Crystal & Symmetry & Case & measured & Method & Remark & Result \\
\hline
TaIrRhZn & No. 119 & - & - & HISS & - & DOS within ~0.4 eV of E$_{F}$ 0.212 states/eV per atom \\
Ti5TaAl2C4 & P-3m1 & neutral Ti vacancy (site 1 of 3), 48-atom cell & - & HSE03 & - & DOS within ~0.4 eV of E$_{F}$ 0.304 states/eV per atom \\
Nb6CP2 & C2/m & Ta substituting for Nb (14-fold site), 1 in 18 & - & r²SCAN & - & DOS within ~0.4 eV of E$_{F}$ 0.428 states/eV per atom \\
Zr2BrCl3I4 & P1 & - & - & r²SCAN0 & doubtful: it includes the strain energy of another functional's geometry & mixing energy relative to ZrBr$_{2}$I$_{2}$ and ZrCl$_{2}$I$_{2}$ in the C2/c structure 0.417 meV/atom \\
La$_{3}$AuAg$_{3}$ (100) & No. 44 & 5.6 Å thick film & - & optPBE-vdW & doubtful: it includes the strain energy of another functional's geometry & surface formation energy 0.92 J/m2 \\
HfTa$_{4}$Nb$_{2}$C$_{7}$ & No. 12 & neutral point defect V$_{C}$ (next to 2 Nb and 4 Ta), 28-atom cell, μ$_{i}$ = μ$_{i}$(pure element) & - & PET-OMAD-S (machine-learned potential) & - & defect formation enthalpy ΔH$_{f}$ 0.46 eV \\
CoAg2Al2 & R3m & Pt substituting for Co, 1 in 7 & - & r²SCAN & - & substitution energy -1.53 eV \\
Co4B6O13 & I-43m & neutral B vacancy, 46-atom cell & - & r²SCAN+rVV10 & not the ground state & net spin magnetic moment per cell 27 Bohr magnetons; maximum spin magnetic moment on a single atom 2.747 Bohr magnetons \\
Ag2SeO3 & P21/c & Ga substituting for Se, 1 in 8 & undoped Ag2SeO3 (P21/c): band gap 3.72 eV (powder, diffuse reflectance) & r²SCAN+rVV10 & - & calculated largest energy gap near the Fermi level 1.368 eV; calculated HOMO-LUMO energy gap ΔE$_{HL}$ 0.474 eV \\
YTi3O6 & R3 & - & - & r²SCAN & - & formation energy from the elements -3.25 eV per atom \\
Cs$_{4}$SSe & No. 166 & point defect Te$_{S}$, 1 in every 4 substituted & - & r²SCAN+rVV10 & - & substitution energy 0.31 eV \\
ScSn2Ge & Cmcm & - & - & GGA-PBEsol & - & volume 22.3 Å3/atom \\
Tl$_{2}$Se$_{5}$ & - & (010)-cut slab, thickness ≈ 12 Å & - & HISS+SOC & - & calculated min. direct gap 1.241 eV \\
Be$_{2}$HgZnTe$_{4}$ & No. 156 & - & - & vdW-DF3-opt1 & - & harmonic mean of the directional hole effective masses 0.232 m0 \\
NbMo$_{5}$ & No. 12 & point defect Hf$_{Nb}$, 1 in every 6 substituted & - & r²SCAN+SOC & doubtful: it includes the strain energy of another functional's geometry & substitution energy 0.09 eV \\
Ti3InN & R-3m & - & - & SOGGA & - & calculated HOMO-LUMO energy gap ΔE$_{HL}$ 0.000 eV \\
MgAuZn$_{2}$ & No. 119 & - & - & AM05 & - & lowest zone-center optical phonon frequency (negative if imaginary) 121.4 1/cm \\
LaSc$_{3}$Al$_{8}$ & No. 156 & - & - & GGA-PBEsol & - & DOS within ~0.4 eV of E$_{F}$ 0.586 states/eV per atom \\
Zr$_{2}$AgIn & No. 123 & - & - & GGA-PBEsol & - & DOS within ~0.4 eV of E$_{F}$ 0.786 states/eV per atom \\
Zr$_{2}$InN MAX phase & - & point defect Bi$_{In}$, 1 in every 8 substituted & - & r²SCAN+SOC & - & DOS within ~0.4 eV of E$_{F}$ 0.406 states/eV per atom \\
LiGeBiTe$_{3}$ & No. 156 & point defect Pb$_{Bi}$, 1 in every 4 substituted & - & r²SCAN & - & substitution energy -0.01 eV \\
Sc$_{2}$Hf$_{2}$Zr (0001) & No. 166 & 13.0 Å thick film & - & MACE-MPA-0 (machine-learned potential) & - & surface formation energy 1.67 J/m2 \\
BaV$_{2}$CoO$_{8}$ (10$\bar{1}$0) & No. 147 & 13.4 Å thick film & - & HSE & - & EA 5.93 eV \\
stibnite Sb$_{2}$S$_{3}$ & No. 62 & point defect Au$_{Sb}$ (5-fold site), 1 in every 16 substituted & - & LDA & doubtful: it includes the strain energy of another functional's geometry & substitution energy 1.80 eV \\